DFT results

Crystal	Space group	Functional	Atomic volume [A^3/atom]	lab value
In₂AlP₃	I-4m2	rSCAN	23.8	-
beta-tin Si	I41/amd	PET-OMat-S (machine-learned potential)	15.3	Si (Fd-3m): volume 20.02 Å³/atom (diffraction)